Simulation summary

In the lab, S (Fddd) shows a volume of 25.32 Å³/atom (diffraction). At the rev-vdW-DF2 level, S (sulfur) in C222₁ shows an atomic volume of 24.1 A^3/atom.
At the SevenNet-0 (machine-learned potential) level, Mn₉Cd₃CN₂ in P3̄m1 shows a GH of 50.80 GPa, an aggregate Young's modulus Y (VRH) of 133.0 GPa, an elastic constant C11 of 184.4 GPa, an elastic constant C12 of 82.99 GPa, an elastic constant C13 of 83.02 GPa and an elastic constant C33 of 180.2 GPa.
According to PBEsol, Ag₂SiSe₃ in P2₁/c has a hole effective mass mh* harmonically averaged over directions of 0.913 mₑ.
According to r2SCAN, BaAuGa₂ in Cmcm (fixed BaCuGa₂ cell) has a Debye temperature (elastic) of 204.3 K.
At the PBEsol level, Ru2Ir3Co in Amm2 (+1% uniaxial strain along [100]) shows a net magnetization of 0.15 μB per atom.
According to PBEsol, Cu₆InSn in P6̄m2 has a bulk modulus B of 128 GPa.
According to optB88-vdW, Cs₄CrSe₄ in I4̄2m (fixed Cs₄CrTe₄ cell) has a net magnetization of 0.22 μB per atom.
According to v2-sregTM, IrNi7 in Fm-3m (+3% uniaxial strain along [001]) has a net magnetization of 0.65 μB per atom.
At the LDA level, ordered Mg₀.₅Cd₀.₅Se in R3m shows a calculated band-gap energy of 0.97 eV.
According to LDA, CuSn2Sb3 in Cm has a density of states N(E) averaged over approximately EF ± 0.4 eV of 0.216 states/eV per atom.
At the PBEsol level, NbV₂CrN₄ in Cmmm shows a density of states N(E) averaged over approximately EF ± 0.2 eV of 0.815 states/eV per atom, a spin polarisation near the Fermi level of 6.26 % and a maximum local spin moment of 1.872 μB.
Experiment gives LiTaO3 (R3c) an electronic permittivity of 4.53 (single crystal, along c, 300 K, infrared reflectivity fit), a refractive index of 2.18 (at 633 nm, zero field) and a size of the birefringence of 0.006 (single crystal, at 589 nm). At the PBEsol level, ferroelectric LiTaO3 in R3c shows a lowest Γ-point phonon frequency excluding acoustic modes (imaginary reported as negative) of 140.6 cm^-1, a mean electronic dielectric constant ε∞ of 5.188, a direction-averaged n(0) of 2.278 and a birefringence Δn (ne − no) of 0.032.
As measured, Fe3Ge (P63/mmc) has a volume of 12.21 Å³/atom (diffraction). At the r2SCAN level, L12 Fe₃Ge (remark: doubtful) shows an atomic volume of 12.4 A^3/atom.
At the PET-MAD-S 1.6 (machine-learned potential) level, B2AsN in R3m shows a formation energy of -0.02 eV/atom.
At the MACE-MPA-0 (machine-learned potential) level, InGaAl₁₀N₁₀As₂ in P1 (under uniaxial strain of +1% in the [100] direction) shows an atomic volume of 12.8 A^3/atom.
At the r2SCAN level, La₄Co₂ZnCd₂ in Pm (+1.5% equibiaxial strain in (001)) shows an a of 7.661 Å, a cell parameter along the b axis of 3.914 Å, a unit-cell edge length c of 8.041 Å, a ρ of 7.061 g/cm3, an average nearest-neighbour interatomic distance of 2.784 Å and a minimum first-shell distance around Cd of 3.028 Å.
At the DD-r2SCANH level, ordered Sn₀.₅Si₁.₅O₃ in R3 (54% unlike-species pairs, R3 ordering) shows a calculated band-gap energy of 2.26 eV.
At the SCAN0 level, La₃AsS₃ in P2₁/m (+1.6% [001] uniaxial strain, lateral dimensions fixed) shows a calculated minimum direct band gap of 1.753 eV.
At the r2SCAN+D3(BJ) level, Sb₄Te₃ in R3̄m (under uniaxial strain of +2.4% in the [0001] direction) shows a ΔE vs. the undeformed cell of 1.301 meV atom⁻¹ and an axial stress under uniaxial loading (tensile positive) of 0.540 GPa.
At the r2SCAN level, VMo₂NbSe₈ in P2/m shows a ρ of 6.642 g/cm3, an average nearest-neighbour interatomic distance of 2.508 Å, an a of 6.360 Å, a cell parameter along the b axis of 3.375 Å, a unit-cell edge length c of 11.27 Å and a β (conventional cell) of 90.54 degrees.
According to SG4, Hf₅Fe in C2/m has a density of states N(E) averaged over approximately EF ± 0.2 eV of 1.072 states/eV per atom.
According to r2SCAN+rVV10, ZrWSe4 in P2/m has a ρ of 7.245 g/cm3, an average nearest-neighbour interatomic distance of 2.586 Å, an a of 6.143 Å, a cell parameter along the b axis of 3.541 Å, a unit-cell edge length c of 6.226 Å and a β (conventional cell) of 90.10 degrees.
According to PBEsol, CaZnSi in P6₃/mmc has a density of states N(E) averaged over approximately EF ± 0.2 eV of 0.240 states/eV per atom.
At the r2SCAN level, CoAl₂SO₈ in Cmmm (-1.6% equibiaxial strain in (001)) shows a net magnetization of 0.08 μB per atom.